Calculations on the gold thallium iodide AuTlI4 [C2/m] with DFT (LDA) yield a theoretical smallest direct gap of 0.477 eV.
With AM05, we obtain for Pb2MgMoO6 [C2/m] a volume of 12.5 Å³/atom.
Calculations on intermetallic Zn2GaMg [Pmma] (-1% axial strain in the [001] direction) with MACE-MPA-0 (machine-learned potential) yield an energy relative to the unstrained cell of 0.253 meV/atom and a uniaxial stress, positive in tension of -0.467 GPa.
Calculations on InBN2 [R3m] with PET-OMAD-S (machine-learned potential) yield an energy of formation of 0.04 eV/atom.
With TASK, we obtain for MgZn3STe3 [Amm2] (uniaxial ε_[100] = +2%, ε⊥ = 0) a theoretical band gap of 1.79 eV.
With r2SCAN+D3(BJ), we obtain for AuCl3 [P21/c] (-1.5% uniaxial strain along [100]) a volume of 25.7 Å³/atom. Experiment gives unstrained AuCl3 (P21/c) a volume of 26.81 Å³/atom (diffraction).
With DFT (r2SCAN), we obtain for strontium orthogermanate [Fddd] (uniaxial ε_[100] = +1.6%, ε⊥ = 0) (remark: doubtful) a hole mass (harmonic mean over directions) of 1.953 m_e.
With SevenNet-l3i5+D3(BJ) (machine-learned potential), we obtain for the calcium palladium sulfide Ca4PdS6 [R-3c] an elastic constant C44 of 26.39 GPa, a Poisson's ratio (Hill average) of 0.314, a longitudinal speed of sound in a polycrystal of 5.180 km/s, a transverse speed of sound in a polycrystal of 2.697 km/s and an elastic Debye temperature of 327.7 K.
Calculations on intermetallic TiCoPtZn [F-43m] (cell parameters taken from TiCoNiZn) with HSEsol yield a bulk modulus of 349 GPa.
With DFT (r2SCAN), we obtain for Pd3InSn2 [P-6m2] an energy of formation of -0.44 eV/atom.
Calculations on intermetallic Zr2MnCu [Immm] ((001)-plane biaxial strain: -1.5%) with MACE-MPA-0 (machine-learned potential) yield a volume of 16.8 Å³/atom.
With hybrid DFT (HSE06), we obtain for dihafnium sulfide [P6_3/mmc] (+2.25% shear deformation between [0001] and [11-20]) (remark: doubtful) a density of states within about 0.2 eV of the Fermi level of 0.335 states/eV per atom.
Calculations on intermetallic Sc4CoCu3 [Pmm2] with DFT (r2SCAN) yield a density of states within about 0.2 eV of the Fermi level of 0.717 states/eV per atom.
Calculations on CaSiF6 [R-3] with SCAN yield a mean electron mass of 0.58 m_e.
Calculations on CdGaAlSe2TeS [P1] with DFT-PBEsol yield a mean electron mass of 0.17 m_e.
Calculations on dimagnesium carbide [Fm-3m] with vdW-DF-cx yield a Poisson's ratio (Hill average) of 0.164, a longitudinal speed of sound in a polycrystal of 8.851 km/s, a transverse speed of sound in a polycrystal of 5.610 km/s and an elastic Debye temperature of 764.1 K.
Calculations on hafnium germanate [Pmmn] with DFT-PBEsol yield an energy of formation of -2.49 eV/atom.
Calculations on intermetallic NaSrHgBi [F-43m] (-4.5% biaxial (001) strain at constant perpendicular cell length) with PET-MAD-S 1.6 (machine-learned potential) yield an energy relative to the unstrained cell of 25.67 meV/atom and a mean in-plane stress, positive in tension of -3.188 GPa.
With HSEsol, we obtain for Pb2ZrTiO6 [Fm-3m] a theoretical smallest direct gap of 3.474 eV.
With DFT (r2SCAN), we obtain for PtIn2 [I4/mcm] a density of states within about 0.4 eV of the Fermi level of 0.381 states/eV per atom.
With PET-OMat-S (machine-learned potential), we obtain for intermetallic VMoNi8 [P4/m] (+0.8% axial strain in the [100] direction) an energy relative to the unstrained cell of 0.365 meV/atom and a uniaxial stress, positive in tension of 1.311 GPa.
Calculations on a sheet of TiSn3Se8 with DFT-PBEsol yield a density of states within about 0.2 eV of the Fermi level of 0.173 states/eV per atom.
Calculations on mercuric oxide [P6_3mc] with MS-PBEl yield an energy relative to the rocksalt structure of -60.67 meV/atom.
With HSE12s, we obtain for the uranium palladium antimonide UPdSb2 [P4/nmm] ((001)-plane biaxial strain: +3%) a net moment of 0.00 μB/atom.
With BEEF-vdW, we obtain for Ni3GeSe2 [P63/mmc] (on the lattice of Ni3GeTe2) a density of states within about 0.4 eV of the Fermi level of 0.816 states/eV per atom.
Calculations on Pt3Ni5Ge3Si5 [Cm] (under 3 GPa) with hybrid DFT (HSE06) yield a theoretical band gap of 0.00 eV.
Calculations on intermetallic Cr3Rh4 [I4/mmm] (+3% biaxial (001) strain at constant perpendicular cell length) with DFT (r2SCAN) yield a mean distance to the nearest neighbour of 2.567 Å, a shortest distance from Rh to its first shell of neighbours of 2.558 Å and a longest distance from Rh to its first shell of neighbours of 2.861 Å.
With M05-2X, we obtain for C10H6Te2 [P-1] a theoretical smallest direct gap of 5.209 eV.
With DFT (LDA), we obtain for the sodium silver aluminum chloride NaAg2AlCl6 [R3] (remark: doubtful: it includes the strain energy of another functional's geometry) an energy of formation of -1.34 eV/atom.
With r2SCAN+rVV10, we obtain for the cadmium mercury telluride CdHg3Te4 [I-42m] ((100)-plane biaxial strain: +1%) a volume of 34.9 Å³/atom.
Calculations on intermetallic FeCo3Ni4 [Immm] ((100)-plane biaxial strain: +0.8%) with MACE-MPA-0 (machine-learned potential) yield an energy relative to the unstrained cell of 1.030 meV/atom and a mean in-plane stress, positive in tension of 1.824 GPa.
With DFT (LDA), we obtain for Hf2ZrSe3Te3 [P3m1] a volume of 25.7 Å³/atom.